DFT results

Formula & Space group & Case & measured & Functional & Remark & Result \\
\hline
cubic YbRh & Pm-3m & - & - & r2SCAN+rVV10 & - & V/N 18.6 Å3/atom \\
tetragonal ThBi2 & P4/nmm & - & - & r2SCAN+rVV10 & - & volumetric mass density 11.34 g cm⁻³; energy relative to competing phases -56 meV per atom; atomization energy per atom 4.53 eV per atom; electronic DOS g(EF) 0.35 per eV per atom \\
rhombohedral Tl7Sm6InSe14 & R-3 & - & - & PBEsol & - & f-electron excitation energy to the unoccupied bands in the Hubbard-I approximation 6.5 eV \\
Si: the Si(001) surface with 1 Cl and 2 F added, and 1 Si removed, structure 3860be & - & - & - & our DFT code (PBEsol) & - & E_rel (start = 0) -0.28 eV \\
NaLu2Os & Fm-3m & - & - & r2SCAN+rVV10 & - & formation energy 0.01 eV per atom \\
tetragonal RaBaCu4O4 & I-4m2 & - & - & r2SCAN & - & net magnetization 0.00 μ_B/atom \\
CaBiO2Br & Cmcm & - & - & r2SCAN & - & net magnetization 0.00 μ_B/atom \\
SiO2: α-quartz with 2 C, 1 O and 2 H added, structure 97f0a2 & - & - & - & our DFT code (PBEsol) & - & E_rel (start = 0) -0.15 eV \\
trigonal V8Pt & P-3m1 & - & - & PBE & - & formation energy -0.19 eV per atom \\
(001)-oriented tetragonal Cs3Sr2Al10Ge2 surface & I4/mmm & - & - & r2SCAN+rVV10 & - & γ_surf 0.10 J m⁻² \\
hexagonal Ca2Fe12P7 & P-6 & - & - & r2SCAN & - & formation energy -0.48 eV per atom \\
hexagonal GdCuSi & P-6m2 & face: (0 0 1) & - & r2SCAN, with faces that PET-OMat relaxed and DFT didn't & - & nanoparticle formation energy at a size of 5 nm, from slabs relaxed only with a machine-learned interatomic potential -0.494 eV per atom \\
tetragonal K2NiH4 & I4/mmm & - & - & r2SCAN & - & volumetric mass density 1.94 g cm⁻³; energy relative to competing phases 6 meV per atom; atomization energy per atom 2.50 eV per atom \\
monoclinic PbAlF5 & C2/c & - & - & r2SCAN & - & volumetric mass density 5.98 g cm⁻³; energy relative to competing phases 34 meV per atom; atomization energy per atom 4.84 eV per atom \\
(001)-oriented tetragonal LaScGa surface & I4/mmm & - & - & PBE & - & γ_surf 0.55 J m⁻² \\
(101)-oriented tetragonal NbRh4 surface & I4/m & - & - & PBE & - & γ_surf 2.42 J m⁻² \\
cubic Be2Al & Fd-3m & - & - & r2SCAN & - & volumetric mass density 2.40 g cm⁻³; atomization energy per atom 3.66 eV per atom; electronic DOS g(EF) 0.278 per eV per atom \\
orthorhombic NdCu3Al2 & Cmmm & - & - & r2SCAN & 4f moments left out & net magnetization 0.00 μ_B/atom \\
cubic CdTe & - & - & formation enthalpy -101 kJ/mol (at 298 K, by metal solution calorimetry) & r2SCAN+rVV10 & - & formation energy -0.52 eV per atom \\
cubic Ra7Ba25O32 & Pm-3m & - & - & r2SCAN, of the electrons alone, at long wavelengths & - & refr. index 1.973; birefringence 0.000 \\
(10-11)-oriented hexagonal ScNbN2 surface & P63/mmc & - & - & PBE & - & γ_surf 2.52 J m⁻² \\
beryllium-doped GaAs with a dopant concentration of 10^19 cm⁻³, grown at 875 °C and anion share 0.6 & - & - & - & VASP (PBEsol with hybrid band edges) & - & log10 hole carrier concentration (cm-3) 19.00; log10 of the compensating charge density in cm⁻³ 16.08; μ − μ_sat -0.584 eV \\
cubic KIO3 & P213 & point defect H_i & - & the study of a defect (r2SCAN+rVV10, against HSE06's band edges) & - & defect formation enthalpy at mid-gap EF under the growth conditions most favourable to the defect 1.43 eV \\
rhombohedral Tl7Sm6SnSe14 & R-3 & - & - & r2SCAN+rVV10 & - & volumetric mass density 7.13 g cm⁻³; energy relative to competing phases 13 meV per atom \\
BaZrO3 & R-3 & - & BaZrO3 (perovskite, Pm-3m): band gap 5.0 eV (powder, optical spectroscopy) & HSE06 & - & theoretical band gap Eg 5.88 eV \\
(0001)-oriented rhombohedral KTh2ZrAs4 surface & R-3m & - & - & r2SCAN & - & work function φ 1.14 eV \\
kuksite (Pb3Zn3TeO6(PO4)2) & - & - & - & r2SCAN & - & net magnetization 0.00 μ_B/atom \\
orthorhombic NiRh2Sb3Te3 & P212121 & - & - & r2SCAN & the magnetic order is undecided & net magnetization 0.00 μ_B/atom \\
TaC on 1.8 nm HfO2 and 0.5 nm SiO2, cap plane with 1 Sr, oxygen plane with 1 N & - & - & - & our DFT code (r2SCAN) & - & Vth 0.220 V; log10 of the gate leakage J_leak -2.33 A/cm²; effective work function 4.41 eV \\
4H-SiC with aluminum doping of 10^20.7 cm⁻³ for a growth temperature of 2200 °C and an anion share of 1 & - & - & - & VASP (PBEsol with hybrid band edges) & - & log10 hole carrier concentration (cm-3) 18.47; acceptor energy level 0.354 eV; μ − μ_sat 0.278 eV \\
NC–Si–NH–Si(O)–F dimers at −2% strain & - & - & - & Quantum ESPRESSO (PBE, equivalent core) & - & shift of the nitrogen 1s core level -1.20 eV; left-atom Si 2p core level shift 1.42 eV \\
tetragonal BaLuPt & P4/nmm & - & - & r2SCAN+rVV10 & - & volumetric mass density 9.53 g cm⁻³; energy relative to competing phases 67 meV per atom; atomization energy per atom 5.15 eV per atom; electronic DOS g(EF) 1.22 per eV per atom \\